Computed values

[PBE+D3(BJ)] Bi₂Sb₄Se₆Te₃ (space group C2/m, monoclinic): E_form = -0.24 eV/atom
[r2SCAN+rVV10] 1T-HfSe2 (space group P-3m1), sheet, 1 layer: ionisation energy = 5.82 eV
[PBE] In₄Sb₂AsP (space group P4̄2m, tetragonal): E_form = -0.14 eV/atom
[PET-OMat-S (machine-learned potential)] In2GaSb3 (space group P3m1): second-order elastic constant C44 = 16.51 GPa
[PET-MAD-S 1.6 (machine-learned potential)] W₂TaN₃ (space group P6̄m2, hexagonal), F_N center (next to 6 W), 1 in every 12 substituted: substitution energy E_sub = 0.82 eV
[PBE+D3(BJ)] Sb₄Se₃Te₂S (space group Cm, monoclinic): avg. distance from Te to its 3 NNs = 3.015 Å, avg. distance from S to its 3 NNs = 2.699 Å
[PBEsol] ZrHfN₂ (space group Pmmn, orthorhombic): lattice parameter along the a axis = 3.143 Å, cell parameter along the b axis = 5.413 Å, cell length c = 5.447 Å, ρ_calc = 10.67 g/cm3, mean nearest-neighbor separation = 2.251 Å, shortest interatomic distance = 2.242 Å
[LAK] Ti4Nb3Al9 (space group P4/mmm): average DOS within approximately ±0.4 eV of the Fermi level = 0.551 states/eV per atom
[LDA] cubic SrTiO3 (space group Pm-3m), Ni substituting for Ti, 1 in 8: calculated max. energy gap near EF = 0.416 eV [experimental value: undoped SrTiO3 (Pm-3m): band gap = 3.2 eV (powder, photoelectrochemical photocurrent spectrum)]
[PBE+D3(BJ)] Ti₂ZrHf₂S₁₀ (space group C2, monoclinic), 2D sheet, 1 layer thick: E_form = -1.47 eV/atom
[PBE] cotunnite-type CaH₂ (010), 7.1 Å thick film: calculated Eg^dir = 3.322 eV
[PBEsol] GeSiO₄ (100) (space group Pmn2₁, orthorhombic), 4.2 Å thick film: mean nearest-neighbor separation = 1.688 Å, film thickness measured between the outermost atomic centers = 4.830 Å, shortest interatomic distance = 1.527 Å